Calculated properties

According to HSE06@PBE, B4SbP3 [P-43m] has a calculated band gap of 1.58 eV. According to r²SCAN, Mg2SnSiN4 [Pc] has a calculated band gap of 2.74 eV. At the HSE06@PBE level, Rb2Se3 [Cmc21] shows a calculated band gap of 1.36 eV. According to GLLB-SC, Cd2P3Cl [C2/c] has a calculated band gap of 2.06 eV. Experimentally, it has a band gap of 1.87 eV (powder). At the rev-vdW-DF2 level, a 2D sheet of 1T-PtSe2 (1-layer slab) shows a calculated band gap of 1.27 eV. When PtSe2 (P-3m1) is measured, the band gap is 1.1 eV (film, 2 layers, 77 K, scanning tunnelling spectroscopy). At the GGA-PBE level, a (001)-oriented surface of CrB-type YGe (11.9 Å thick) shows a calculated band gap of 0.00 eV. Experiment gives bulk YGe (Cmcm) a band gap of 0 eV (metallic, no gap). According to GGA-PBE, Te-I has a calculated band gap of 0.16 eV. In experiments on Te (P3121), the band gap is 0.33 eV (298 K). According to HSE03, Sn2AsBr [Pmn21] has a calculated band gap of 0.61 eV. According to GGA-PBEsol, a (11-20)-oriented surface of TaNbCN [R-3m] (4.7 Å thick) has a calculated band gap of 0.00 eV. At the r²SCAN level, a (001)-oriented surface of Ti-Cu compound Ti2Cu [I4/mmm] (21.2 Å thick) shows a calculated band gap of 0.00 eV. At the HSE06@PBE level, a (010)-oriented surface of cadmium mercury zinc sulfide (CdHg2ZnS4) [Cm] (6.2 Å thick) shows a calculated band gap of 2.22 eV. According to PBE+D3(BJ), MgGeO3 [Cm] has a calculated band gap of 0.25 eV. In the lab, MgGeO3 (Pbca) shows an optical gap of 5.68 eV (polycrystal, 295 K, diffuse reflectance).